DFT results

According to Stillinger-Weber (force field), ZnCdHg2S4 (space group No. 156) (superlattice with 1/1 periodicity) has an elastic constant C44 of 26.74 GPa.

According to SevenNet-0 (machine-learned potential), WGe2 (space group No. 139) has an elastic constant C44 of 34.57 GPa, a Hill-averaged Poisson ratio of 0.375, a vL (polycrystal) of 4.386 km s⁻¹, a transverse wave speed cT in a polycrystalline solid of 1.962 km s⁻¹ and a Debye temperature (elastic) of 264.2 K.

According to PBEsol, GeSi2 (space group No. 141) has an elastic constant C44 of 70.81 GPa, a Hill-averaged Poisson ratio of 0.220, an estimated Vickers hardness (empirical correlation) of 8.881 GPa, a vL (polycrystal) of 6.921 km s⁻¹, a transverse wave speed cT in a polycrystalline solid of 4.146 km s⁻¹ and a Debye temperature (elastic) of 496.3 K.

According to PET-MAD-S 1.6 (machine-learned potential), In4AlGaAs4Sb2 (space group P3m1) (1 + 1 superlattice) has an elastic constant C44 of 22.44 GPa, a Hill-averaged Poisson ratio of 0.292, an estimated Vickers hardness (empirical correlation) of 3.871 GPa, a vL (polycrystal) of 4.053 km s⁻¹, a transverse wave speed cT in a polycrystalline solid of 2.198 km s⁻¹ and a Debye temperature (elastic) of 238.6 K.

According to MACE-MPA-0 (machine-learned potential), WRu2Co (space group No. 187) has an elastic constant C44 of 94.03 GPa and a maximum zone-centre vibrational frequency of the computational cell of 200.3 1/cm.

At the PET-OMAD-S (machine-learned potential) level, NbSiC2 (space group No. 186) shows an elastic constant C44 of 47.50 GPa and a maximum zone-centre vibrational frequency of the computational cell of 717.4 1/cm.

According to MACE-MPA-0 (machine-learned potential), HfTiMo2CN3 (space group P3m1) (1 + 1 superlattice) has an elastic constant C44 of 64.70 GPa, a maximum zone-centre vibrational frequency of the computational cell of 567.1 1/cm, a Hill-averaged Poisson ratio of 0.342, a vL (polycrystal) of 6.960 km s⁻¹, a transverse wave speed cT in a polycrystalline solid of 3.414 km s⁻¹ and a Debye temperature (elastic) of 518.7 K.

At the PET-OMat-S+D3(BJ) (machine-learned potential) level, CdMgZn2Se2S2 (space group No. 156) (superlattice with 2/2 periodicity) shows an elastic constant C44 of 17.81 GPa and a maximum zone-centre vibrational frequency of the computational cell of 379.4 1/cm.

In experiments on BaAgBi (P63/mmc), the Debye temperature is 173 K (single crystal, calorimetric, low-temperature Cp/T fit with T^3 and T^5 terms). According to PBE, BaAgBi (space group No. 194) has an elastic constant C44 of 18.46 GPa, a Hill-averaged Poisson ratio of 0.240, a vL (polycrystal) of 2.922 km s⁻¹, a transverse wave speed cT in a polycrystalline solid of 1.709 km s⁻¹ and a Debye temperature (elastic) of 172.3 K.

According to PET-OMAD-S+D3(BJ) (machine-learned potential), 1T-HfS2 has an elastic constant C44 of 19.70 GPa and a Hill-averaged Poisson ratio of 0.227.

At the PET-OMat-S (machine-learned potential) level, PbSnSSe (space group No. 160) shows an elastic constant C44 of 13.92 GPa and a maximum zone-centre vibrational frequency of the computational cell of 179.1 1/cm.

At the PET-OMAD-S (machine-learned potential) level, Pb4GeCSn2 (space group No. 115) (superlattice with 1/1 periodicity) shows an elastic constant C44 of 17.81 GPa, a Hill-averaged Poisson ratio of 0.375, a vL (polycrystal) of 2.733 km s⁻¹, a transverse wave speed cT in a polycrystalline solid of 1.224 km s⁻¹ and a Debye temperature (elastic) of 131.0 K.

At the PET-OMAD-S (machine-learned potential) level, NbWAlC (space group No. 186) shows an elastic constant C44 of 140.2 GPa, a Hill-averaged Poisson ratio of 0.246, a vL (polycrystal) of 5.794 km s⁻¹, a transverse wave speed cT in a polycrystalline solid of 3.364 km s⁻¹ and a Debye temperature (elastic) of 464.5 K.

At the MACE-MPA-0+D3(BJ) (machine-learned potential) level, Hf2SO (space group No. 187) shows an elastic constant C44 of 6.85 GPa, a maximum zone-centre vibrational frequency of the computational cell of 315.9 1/cm and a Hill-averaged Poisson ratio of 0.382.

At the SevenNet-l3i5 (machine-learned potential) level, Rb4KNaAu2O2 (space group P4/mmm) (1 + 1 superlattice) shows an elastic constant C44 of 9.21 GPa, a Hill-averaged Poisson ratio of 0.245, a vL (polycrystal) of 2.595 km s⁻¹, a transverse wave speed cT in a polycrystalline solid of 1.508 km s⁻¹ and a Debye temperature (elastic) of 157.6 K.

At the PET-OMat-S (machine-learned potential) level, In4AlGaSb6 (space group P3m1) (1 + 1 superlattice) shows an elastic constant C44 of 16.50 GPa.

At the PET-OMAD-S (machine-learned potential) level, Al3SbAs2 (space group No. 156) shows an elastic constant C44 of 29.76 GPa and a maximum zone-centre vibrational frequency of the computational cell of 354.1 1/cm.

At the MACE-MPA-0 (machine-learned potential) level, Y2Fe2CuNi6Pt (space group No. 187) (superlattice with 1/1 periodicity) shows an elastic constant C44 of 62.27 GPa, a Hill-averaged Poisson ratio of 0.313, a vL (polycrystal) of 5.298 km s⁻¹, a transverse wave speed cT in a polycrystalline solid of 2.761 km s⁻¹ and a Debye temperature (elastic) of 376.7 K.

According to PET-MAD-S 1.6 (machine-learned potential), BaAgAs (space group No. 194) has an elastic constant C44 of 29.19 GPa, a Hill-averaged Poisson ratio of 0.232, a vL (polycrystal) of 3.840 km s⁻¹, a transverse wave speed cT in a polycrystalline solid of 2.268 km s⁻¹ and a Debye temperature (elastic) of 247.0 K.

According to PET-OMat-S (machine-learned potential), CoPd2Ni2 (space group No. 160) has an elastic constant C44 of 66.33 GPa, a maximum zone-centre vibrational frequency of the computational cell of 272.6 1/cm, a Hill-averaged Poisson ratio of 0.315, a vL (polycrystal) of 5.295 km s⁻¹, a transverse wave speed cT in a polycrystalline solid of 2.750 km s⁻¹ and a Debye temperature (elastic) of 391.4 K.

At the PET-OMat-S (machine-learned potential) level, Co2Ni2CuPd (space group No. 156) (superlattice with 1/1 periodicity) shows an elastic constant C44 of 66.90 GPa.

At the PET-MAD-S 1.6+D3(BJ) (machine-learned potential) level, Ti2PdPtGeSi (space group P-4m2) (2 + 2 superlattice) shows an elastic constant C44 of 80.68 GPa, a Hill-averaged Poisson ratio of 0.321, a vL (polycrystal) of 5.460 km s⁻¹, a transverse wave speed cT in a polycrystalline solid of 2.802 km s⁻¹ and a Debye temperature (elastic) of 364.9 K.

According to rev-vdW-DF2, ZrSSe (space group No. 156) has an elastic constant C44 of 12.09 GPa.

According to Stillinger-Weber (force field), Zn4S2TeSe (space group No. 115) (superlattice with 1/1 periodicity) has an elastic constant C44 of 40.72 GPa.

According to PBE, In4P2SbAs (space group No. 115) (superlattice with 1/1 periodicity) (remark: doubtful) has an elastic constant C44 of 31.42 GPa, a Hill-averaged Poisson ratio of 0.305, an estimated Vickers hardness (empirical correlation) of 3.339 GPa, a vL (polycrystal) of 3.957 km s⁻¹, a transverse wave speed cT in a polycrystalline solid of 2.096 km s⁻¹ and a Debye temperature (elastic) of 225.5 K.

According to MACE-MPA-0 (machine-learned potential), AlInB2Sb4 (space group No. 115) (superlattice with 1/1 periodicity) (remark: doubtful: it relaxed to a cell whose proportions differ from the given one's by over 8%) has an elastic constant C44 of 24.33 GPa, a Hill-averaged Poisson ratio of 0.366, an estimated Vickers hardness (empirical correlation) of 2.774 GPa, a vL (polycrystal) of 3.989 km s⁻¹, a transverse wave speed cT in a polycrystalline solid of 1.834 km s⁻¹ and a Debye temperature (elastic) of 211.2 K.

According to EAM (force field), Fe2Co2NiPd (space group No. 156) (superlattice with 1/1 periodicity) has an elastic constant C44 of 47.32 GPa.

According to PBEsol, Hg4TeSSe2 (space group No. 156) (superlattice with 1/1 periodicity) (remark: doubtful) has an elastic constant C44 of 11.59 GPa, a Hill-averaged Poisson ratio of 0.389, a vL (polycrystal) of 2.875 km s⁻¹, a transverse wave speed cT in a polycrystalline solid of 1.227 km s⁻¹ and a Debye temperature (elastic) of 133.7 K.

At the MACE-MPA-0 (machine-learned potential) level, CdMnO2 (space group P3m1) (remark: not the ground state) shows an elastic constant C44 of 14.58 GPa and a maximum zone-centre vibrational frequency of the computational cell of 431.8 1/cm.

According to PET-OMat-S (machine-learned potential), TaTiCo4Al2 (space group No. 123) (superlattice with 1/1 periodicity) has an elastic constant C44 of 93.47 GPa, a Hill-averaged Poisson ratio of 0.329, a vL (polycrystal) of 5.607 km s⁻¹, a transverse wave speed cT in a polycrystalline solid of 2.833 km s⁻¹ and a Debye temperature (elastic) of 405.6 K.

According to PET-OMAD-S (machine-learned potential), HfNbCN (space group No. 156) has an elastic constant C44 of 118.7 GPa, a maximum zone-centre vibrational frequency of the computational cell of 715.9 1/cm, a Hill-averaged Poisson ratio of 0.264, a vL (polycrystal) of 6.469 km s⁻¹, a transverse wave speed cT in a polycrystalline solid of 3.661 km s⁻¹ and a Debye temperature (elastic) of 541.7 K.

At the PET-OMat-S (machine-learned potential) level, Zr3CN (space group R-3) shows an elastic constant C44 of 97.03 GPa.